Calculated properties

compound	symmetry	theory	volume [Å³/atom]	expt.
tetragonal CaTa2Ru3	P4/mmm, no. 123	r2SCAN	17	-
trigonal Hf2ZrRu9C3	P-3m1, no. 164	SevenNet-l3i5 (machine-learned potential)	14	-
YCoRuGe2	I-4m2	MACE-MPA-0 (machine-learned potential)	17	-
Rb2K2HClBr2	P2/m	PBEsol	34	-
ScIn3AlN5	Imm2	PET-OMAD-S (machine-learned potential)	14	-
orthorhombic elemental silver	Cmcm, no. 63	r2SCAN	17	Ag (Fm-3m): volume = 17.06 Å³/atom (diffraction)
tetragonal TiVAs	P4/nmm, no. 129	r2SCAN+D3(BJ)+SOC	14	-
orthorhombic SrRhZn	Pnma, no. 62	PET-OMat-S (machine-learned potential)	22	-